| Compound | Symmetry | System | Functional | Remark | Result | experiment |
|---|---|---|---|---|---|---|
| NbHfLuO6 | P-31c, No. 163 | - | r²SCAN | - | CBM effective mass 1.45 m_0 | - |
| Ru5Ge | P2/m, No. 10 | - | r²SCAN | - | shortest Ge–neighbor distance in the first coordination shell 2.672 Å; distance from germanium to the furthest atom in its first coordination sphere 2.780 Å | - |
| CuFe3 | I4/mmm, No. 139 | - | r²SCAN+rVV10 | - | magnetic moment 2.1 μB/atom | - |
| CuIn3P2S2 | P-4m2 | - | HSE | - | CBM effective mass 0.11 m_0 | - |
| Ga5P2AsBi2 | C2, No. 5 | - | r²SCAN | - | mean radius of the first coordination shell around the gallium site 2.515 Å | - |
| CuAg2Fe | P4/mmm, No. 123 | - | HSE | - | magnetic moment 0.8 μB/atom | - |
| Zr2TiS3Se3 | P3m1, No. 156 | - | rVV10 | - | computed E_g 0.2 eV | - |
| ordered Mg0.6Zn0.4Se | I-4m2, No. 119 | - | GGA-PBEsol | - | computed E_g 1.9 eV | - |
| NiSr | P63/mmc, No. 194 | - | GGA-PBEsol | - | lowest ω_opt(Γ) (< 0 if imaginary) 55.34 cm⁻¹ | - |
| CuCoMo6 | Pm-3, No. 200 | - | GGA-PBEsol | doubtful | max. atomic spin moment m_s 0.605 μ_B | - |
| AuAg2MnS4 | I-42m, No. 121 | biaxially strained by -0.5% in the (001) plane | r²SCAN | - | cell volume per atom 22 Å^3/atom | - |
| TaMnIrAl | F-43m | -0.75% uniaxial strain along [111] | PBEsol+DMFT | - | maximum long-time d-shell magnetic moment in the paramagnetic phase 0.079 μ_B; maximum equal-time d-shell moment 1.700 μ_B | - |
| HgNa2GeSe4 | I-42m, No. 121 | - | HSE | - | computed E_g 2.0 eV | - |
| B2 RuTi | - | +4.5% shear deformation between [001] and [110] | PET-OMAD-S (machine-learned potential) | - | elastic strain energy 7.544 meV/atom; σ_shear 3.816 GPa | - |
| TiSiC2 | R3m, No. 160 | biaxially strained by -1% in the (0001) plane | SCAN+rVV10 | - | cell volume per atom 11 Å^3/atom | - |
| O3-LCO | - | [1-100] axis strained uniaxially by +1.2% | GGA-PBEsol | - | cell volume per atom 8 Å^3/atom | unstrained LiCoO2 (R-3m): volume = 8.04 Å³/atom (298 K, diffraction) |
| ordered ZnYCuAs1.5P0.5 | Cm, No. 8 | - | HSE | - | cell volume per atom 19 Å^3/atom | - |
| KAgAsCl6 | C2 | - | SevenNet-l3i5 (machine-learned potential) | - | formation energy from the elements -0.9 eV atom⁻¹ | - |
| InAs (indium(III) arsenide) | P42/mnm, No. 136 | - | r²SCAN | - | elastic Debye temperature θ_D 153.1 K | InAs (zincblende, F-43m): Debye temperature = 250.9 K (0 K, calorimetric) |
| ordered SrNiRuSi1.5Ge0.5 | C2, No. 5 | biaxially strained by +0.75% in the (001) plane | r²SCAN | - | cell volume per atom 18 Å^3/atom | - |
| Cd2SiS4 | I-42m, No. 121 | uniaxial ε_[100] = +3%, ε_⊥ = 0 | GGA-PBEsol | - | elastic strain energy 3.363 meV/atom; uniaxial stress (tension positive) 1.490 GPa | - |
| BaO (barium monoxide) | P42/mnm, No. 136 | - | r²SCAN | - | a-axis length 6.974 Å; c 4.450 Å; theoretical density 4.705 g/cm3; mean distance to the closest neighbouring atom 2.574 Å | BaO (cubic, Fm-3m): density = 5.992 g/cm³ (single crystal, 298 K) |
| BaIr2BP | I4mm | - | GGA-PBEsol | - | cell volume per atom 18 Å^3/atom | - |
| AlB2N3 | I-4m2 | at 1.5 GPa | MACE-MPA-0 (machine-learned potential) | - | cell volume per atom 7 Å^3/atom | - |
| CsRb2BiF6 | R3 | -1% biaxial strain in the (0001) plane | HSE | - | computed direct gap E_g,dir 6.256 eV; elastic strain energy 0.666 meV/atom; direction-averaged in-plane stress σ_ip (positive for tension) -0.437 GPa | - |
| ZnCuZrHf | P4mm, No. 99 | - | GGA-PBEsol | - | lowest ω_opt(Γ) (< 0 if imaginary) 106.9 cm⁻¹ | - |
| Si2S3 | R-3m, No. 166 | at the lattice parameters of Ge2S3 | rVV10 | without LO-TO splitting | highest optical phonon frequency at Γ 399 cm⁻¹ | - |
| Ba2AuIn3 | Cm | at 2 GPa | DFT-LDA | - | density of states N(E) averaged over approximately E_F ± 0.2 eV 0.724 states/eV per atom | - |
| ordered Al0.5In1.5SiS | C2, No. 5 | - | PET-MAD-S 1.6 (machine-learned potential) | - | v_t (polycrystal) 2.486 km s⁻¹; elastic Debye temperature θ_D 281.1 K | - |
| NbAg3S3Se | R3m, No. 160 | - | DFT-LDA | doubtful | CBM effective mass 0.61 m_0 | - |
| In3Ga2As5 | R3m | -1.5% biaxial strain in the (0001) plane | r²SCAN | - | cell volume per atom 26 Å^3/atom | - |
| Ti2NbAl5 | Pmmm | - | DFT-LDA | - | cell volume per atom 15 Å^3/atom | - |